Simulation summary

CdMoN2 (P63mc), -1.5% uniaxial strain along [0001] / r²SCAN / atomic volume: 12 Å³ per atom
Y2AuPt3 (P4mm) / PBEsol / atomic volume: 19 Å³ per atom
NbCu7 (Fm-3m) / r²SCAN+rVV10 / atomic volume: 12 Å³ per atom
C34H16 (P21/c), -0.75% biaxial strain in the (001) plane / r²SCAN+D3(BJ) / atomic volume: 9 Å³ per atom [observed: unstrained C34H16 (P21/c): volume 9.23 Å³/atom (100 K, diffraction)]
Ba2TiSnS6 (P4mm), -0.8% biaxial strain in the (001) plane / SevenNet-0 (machine-learned potential) (remark: doubtful: it relaxed to a cell whose proportions differ from the given one's by over 8%) / atomic volume: 27 Å³ per atom
BeCd5Te6 (P3m1), +1.2% biaxial strain in the (11-20) plane / PET-MAD-S 1.6 (machine-learned potential) / atomic volume: 33 Å³ per atom
CsScS2 (P63/mmc), at 2 GPa / r²SCAN+SOC / atomic volume: 25 Å³ per atom
Ti4Mo (I4/m), +1.5% uniaxial strain along [100] / EAM (force field) / atomic volume: 17 Å³ per atom
MgCdPt3Si (R3m) / HSE06 / atomic volume: 16 Å³ per atom
CrMoP8 (C2) / PET-OMat-S (machine-learned potential) / atomic volume: 16 Å³ per atom
W2RuCo5 (Amm2), +3% uniaxial strain along [010] / r²SCAN / atomic volume: 12 Å³ per atom
Hf3Co4Ge4 (Immm) / PET-OMat-S (machine-learned potential) / atomic volume: 15 Å³ per atom